Simulation summary

1. CuAu-ordered AlAs2Ga (P-4m2): GW (G₀W₀@PBE) theoretical smallest direct gap 1.944 eV
2. tausonite (O3SrTi), at 3 GPa: WC theoretical smallest direct gap 2.167 eV [experiment: O3SrTi (cubic perovskite, Pm-3m) at ambient pressure: smallest direct gap = 3.75 eV]
3. Mg2SiO4 (I4/mmm): GW (G₀W₀@PBE) theoretical smallest direct gap 6.495 eV [experiment: Mg2SiO4 (forsterite, Pnma): optical gap = 7.5 eV (single crystal, onset of absorption, possibly excitonic, band gap may be higher, optical transmission)]
4. rocksalt IK: B3PW91 theoretical smallest direct gap 5.326 eV [experiment: band gap = 6.2 eV (rocksalt)]